How well do first-principles methods describe Cd3Zr (P4/mmm)?

Volume: calculated: DFT-PBEsol 20.36 Å³/atom; rSCAN 21.13 Å³/atom; SCAN+rVV10 20.47 Å³/atom; PET-OMat-S (machine-learned potential) 21.73 Å³/atom; DFT-r2SCAN 21.08 Å³/atom; DFT (LDA) 19.72 Å³/atom | expt.: 20.99 Å³/atom (diffraction)
Lattice constant c: calculated: DFT-r2SCAN 8.319 Å | expt.: 4.307 Å (diffraction)
Lattice constant a: calculated: DFT-r2SCAN 3.184 Å | expt.: 4.42 Å (CuAu type (L1_0)); 4.415 Å (diffraction)